Calculated properties

Compound; Space group; Case; experimental value; Functional; Remark; Computed band gap [eV]
In4Al3P6Sb; Cm; +1.5% shear strain between [001] and [010]; -; r²SCAN+rVV10; -; 1.5
In₅NP₃As; Imm2; -; -; HSE06; -; 0.6
CsK₂TlCl₄; P2/m; -; -; LDA; -; 3.7
RbAuSeTe₂; C2/c; -; -; PBEsol; -; 0.5
B₄N₂PAs; P3m1; sheared by +1.5% between the [112̄0] and [0001] axes; -; HSE06; doubtful; 0.4
CaGaAlSe2S2; P21; +1.6% biaxial strain in the (010) plane; -; HSE06; -; 2.4
TiMo₃; Immm; -; -; HSE06; -; 0.0
Pt2CuZn; I4/mmm; -; -; r2SCAN; -; 0.0
Ag₂CdVTe₄; I4̄2m; -1.5% strain applied along the [001] axis; -; HISS; doubtful: it relaxed to a cell whose proportions differ from the given one's by over 8%; 0.0
BaPdZnIn; R3m; -; -; r²SCAN+rVV10; -; 0.0
SrYAuSTe2; Cmcm; -; -; PBE0; -; 2.0
Ga₂Al₃P₃As₂; Imm2; -; -; DD-r²SCANH; -; 2.3
TiMoS₃Te; P3m1; at a pressure of 4 GPa; -; r²SCAN+D3(BJ)+SOC; -; 0.0
CsRbH₄N₂; Pm; under biaxial strain of -3% in the (001) plane; -; optB86b-vdW; -; 2.0
TiTaC₂; P3̄m1; -; -; HSE06; -; 0.0
ZnO₂; Pa3̄; -; ZnO2 (Pa-3): band gap = 4.6 eV (nanostructure, optical absorption); TASK; -; 3.7